compound  space group  case  method  density of states within about 0.2 eV of the Fermi level [states/eV per atom]  spin polarisation near the Fermi level [%]  largest spin moment on one atom [μB]  lab value
TiYO3  P3m1  at 20 GPa  PBE  0.365  94.92  0.843  TiYO3 (Pnma): ordered moment = 0.753 μB (for Ti, the component along the 7.6 Å axis, at 2 K, by neutron diffraction, on a powder)